Simulation summary

QSGW gives BaSnO3 (barium tin oxide) (space group No. 148) (10 GPa) a calculated bandgap energy of 6.02 eV. In experiments on BaSnO3 (cubic perovskite, Pm-3m) at ambient pressure, the band gap is 2.95 eV (single crystal, optical transmission).
GW (G₀W₀@r2SCAN) gives TiO2 (titanium oxide) (space group No. 180) a calculated bandgap energy of 5.85 eV. Experimentally, TiO2 (phase not stated) has a band gap of 3.05 eV (above 800 K).
HSE predicts that tetragonal tungsten bronze K2LaNb5O15 (space group No. 127) has a calculated bandgap energy of 3.34 eV.
BEEF-vdW gives Ti3SiB (space group No. 63) (2 GPa) a calculated bandgap energy of 0.00 eV.
r2SCAN+SOC gives Ca2Pt2Zn (space group Immm) a calculated bandgap energy of 0.00 eV.
HSE gives ordered InP0.5As0.5 (space group No. 6) ((001) biaxial strain, ε = +2.4%) a calculated bandgap energy of 0.57 eV.
MS-B86bl predicts that Ag2TiS3 (space group Cmc21) (on the lattice of Ag2GeS3) has a calculated bandgap energy of 0.79 eV.
LDA predicts that P (space group No. 166) (+2.4% [0001] uniaxial strain) has a calculated bandgap energy of 2.84 eV. Experiment gives unstrained P (black phosphorus (orthorhombic), Cmce) a band gap of 0.33 eV (4.4 K, scanning tunneling spectroscopy).